Calculated properties

- Nb2SnPbS4 [R-3m, No. 166]: r2SCAN+rVV10 net spin moment 0.0 Bohr magnetons per atom
- Sr3PbSe4 [I4/mmm], (100) surface: r2SCAN+rVV10 E_vac − E_VBM 4.4 eV
- BiCu2Ba7(1 1 0) [Cmc21, No. 36]: r²SCAN (remark: on (110), with the saddle 0.66 eV below the gas) r2SCAN N2(g) dissociative chemisorption barrier 0.00 eV
- orthorhombic LaBO3: r²SCAN B0 113 GPa
- ZnCo2W(3 3 1) [Fm-3m, No. 225]: r²SCAN E_vac − EF 4.7 eV
- YPdIn2 [Cmcm], (010) surface: r²SCAN (remark: on (010), nearest to In and Y) r2SCAN dissociative adsorption energy of CH4 (adjacent fragments) 0.59 eV
- Mo3Mg9O16 [P2, No. 3]: r2SCAN+U cell volume per atom 11 Å³/atom
- ZnSnN2 [Pmc21]: r2SCAN+rVV10 net spin moment 0.0 Bohr magnetons per atom
- ordered Ga0.5Al0.5N [I-42d, No. 122]: an optimally tuned hybrid (PBE-based, with a spin-orbit correction) theoretical smallest vertical gap minus fundamental gap at the optimally tuned hybrid level 0.00 eV
- CsY2AgSe4 [Cmcm], elements: metals: r2SCAN+rVV10 formation energy E_f of the most favorable swap defect between two different elements 1.81 eV
- ordered In0.2Al0.8N [P21, No. 4]: r²SCAN enthalpy of formation -1.3 eV/atom
- Sm2Ti2O7 [Fd-3m]: HSE enthalpy of formation -3.5 eV/atom
- ZrMgLa2O6(1 1 -2) [P21/c, No. 14]: r²SCAN specific surface energy 1.3 J m⁻²
- Mg4CdS5 [C2/m], Cl on S's site: a hydrogen-like model (on r2SCAN+rVV10's band mass) (remark: a hydrogen-like estimate) ionisation energy of the Cl donor (E_CBM − ED) from HSE06 0.02 eV, min(ET − EV, EC − ET) for the deepest defect level in HSE06 0.02 eV
- FeOsAl4 [I41/amd], (116) surface, no spin: r²SCAN specific surface energy 2.2 J m⁻²
- Sn3Hf2Sc3 [P63/mcm, No. 193]: r²SCAN net spin moment 0.0 Bohr magnetons per atom
- Be3N2 [Ia-3]: r²SCAN cell volume per atom 7 Å³/atom; vs experiment: volume = 6.75 Å³/atom (diffraction)
- Pt3Ni [P4/mmm, No. 123]: r²SCAN B0 254 GPa
- Ti2CsAs2O [I4/mcm, No. 140]: r²SCAN shear modulus G 33 GPa, Young's modulus of elasticity 83 GPa
- cubic HgCsCl3 [Pm-3m, No. 221]: r2SCAN+rVV10 theoretical electronic band gap 0.0 eV
- CuBTe [Fm-3, No. 202]: r2SCAN+rVV10 theoretical electronic band gap 0.0 eV
- Au2CuTi2 [I4/mmm, No. 139]: r²SCAN net spin moment 0.0 Bohr magnetons per atom
- Ni15ScLa47N [Cm, No. 8]: r²SCAN (remark: the magnetic order is undecided) net spin moment 0.0 Bohr magnetons per atom
- WEr4N4 [I4/m, No. 87]: r²SCAN enthalpy of formation -1.5 eV/atom
- Bi2CaTe4 [R-3m, No. 166]: r2SCAN+rVV10 net spin moment 0.0 Bohr magnetons per atom
- B5CN4 [Pmma], (011) surface: GGA-PBEsol E_vac − EF 5.1 eV
- Hf4RbN5 [R-3m, No. 166]: r²SCAN shear modulus G 107 GPa, Young's modulus of elasticity 268 GPa
- LuTh2GeSi4 [Amm2], (010) surface: RPBE DFT-RPBE adsorption energy Ead of molecularly adsorbed N2 -0.26 eV
- Pb2In3Cu3Pt2Hf5 [Cm, No. 8]: r2SCAN+rVV10 B0 127 GPa
- Al28MgO42 [P3, No. 143]: r²SCAN B0 231 GPa
- Ru15NbTi16(1 1 0) [Fm-3m, No. 225]: r²SCAN specific surface energy 2.8 J m⁻²
- Al3ZnCu2RhNi [R3m, No. 160]: HSEsol ρ 7.25 g/cc